Simulation summary

* SiSn (Pmma), (001) biaxial strain, ε = +3.6%: OFR2 volume 28 A^3/atom
* cubic inverse perovskite GeOSr3: HSE calculated energy band gap 0.3 eV
* Mo-Ru compound Mo2Ru3 (I4/mmm): r2SCAN-L (remark: doubtful: it includes the strain energy of another functional's geometry) formation energy from the elements 0.2 eV atom⁻¹
* strontium calcium mercury phosphide (SrCaHgP2) (Cmc21): GGA-PBEsol transverse sound velocity vt of the polycrystalline aggregate 2.452 km s⁻¹, Debye temperature ΘD from the average sound velocity 280.8 K
* AgNi2InSb (P3m1), on the lattice of CoNi2InSb: GGA-PBEsol average DOS within approximately ±0.2 eV of the Fermi level 0.332 states/eV per atom, Drude plasma energy ħω_p averaged over directions 5.341 eV, basal-plane Drude plasma energy ħω_p 6.014 eV, bare c-axis plasma frequency ωp,c 3.640 eV, (ρλ)_avg over directions 12.60 10⁻¹⁶ Ω m², resistivity–mean free path product in the basal plane 10.39 10⁻¹⁶ Ω m²
* Ba2Ge4Ni2SbSn (Amm2), lattice fixed to that of Ba2Pt2SnSbGe4: r2SCAN+rVV10 calculated energy band gap 0.0 eV
* Be2Zn2TeS3 (Pm): SevenNet-l3i5+D3(BJ) (machine-learned potential) formation energy from the elements -0.8 eV atom⁻¹
* C2SiZr (P63mc), (0001) biaxial strain, ε = -0.75%: PET-OMat-S (machine-learned potential) volume 13 A^3/atom
* Pd-In compound PdIn2 (I4/mcm): HSE minimum optical phonon frequency ω_min at the Γ point (imaginary modes negative) 77.63 1/cm
* calcium aluminum phosphide (CaAl2P2) (R-3m): HLE17 harmonic average of the effective mass of holes over crystal directions 0.295 m_e
* K4SnPbSe2Te2 (Pm): TM electron band mass 0.36 m_e
* GeIn6N8Zn (P-42m): PET-OMAD-S (machine-learned potential) volume 14 A^3/atom
* VMoSi2 (Pmm2): GGA-PBEsol volume 14 A^3/atom
* lithium magnesium cadmium antimonide (Li2MgCdSb2) (P-4m2): r2SCAN0 calculated energy band gap 2.4 eV
* S3ScSe3Y5 (Cm): PET-OMat-S (machine-learned potential) transverse sound velocity vt of the polycrystalline aggregate 3.023 km s⁻¹, Debye temperature ΘD from the average sound velocity 355.9 K
* Sc-In-Ga-Sn compound Sc6In4GaSn (I4/mmm): PET-MAD-S 1.6 (machine-learned potential) bulk modulus 60 GPa
* barium copper oxide (BaCu3O4) (Cmmm): r2SCAN+rVV10 volume 15 A^3/atom [lab value: volume 14.97 Å³/atom (diffraction)]
* calcium lanthanum silver fluoride (Ca2LaAgF8) (I4/mmm): r2SCAN+D4 minimum optical phonon frequency ω_min at the Γ point (imaginary modes negative) 94.25 1/cm, ε∞ (isotropic average) 2.421, static refractive index n(0) averaged over directions 1.556, double refraction (ne − no) 0.003
* GePb5Sn2 (P3m1): HSE modulus of rigidity (Hill average) 15.75 GPa, Young's modulus (Voigt–Reuss–Hill average) 41.06 GPa, elastic constant C11 56.30 GPa, elastic constant C12 25.11 GPa, elastic constant C13 22.26 GPa, elastic constant C33 61.71 GPa
* scandium carbide (Sc3C2) (P-3m1): rev-vdW-DF2 minimum optical phonon frequency ω_min at the Γ point (imaginary modes negative) 132.5 1/cm
* Se2Te (R-3m): r2SCANh (remark: doubtful) calculated minimum vertical band gap 0.553 eV
* FeMnO3 (R-3): GGA-PBEsol formation energy from the elements -1.6 eV atom⁻¹
* Mn-Rh-Au compound Mn4RhAu3 (I4/mmm): r²SCAN (remark: not the ground state; doubtful: it relaxed to a cell whose proportions differ from the given one's by over 8%) formation energy from the elements -0.3 eV atom⁻¹
* Cu2CdPbS2Se2 (Fmm2): GGA-PBEsol average DOS within approximately ±0.2 eV of the Fermi level 0.269 states/eV per atom, modulus of rigidity (Hill average) 18.72 GPa, Young's modulus (Voigt–Reuss–Hill average) 51.11 GPa, polycrystalline Poisson's ratio ν (Hill average) 0.365, isotropic aggregate VP 3.829 km s⁻¹, transverse sound velocity vt of the polycrystalline aggregate 1.765 km s⁻¹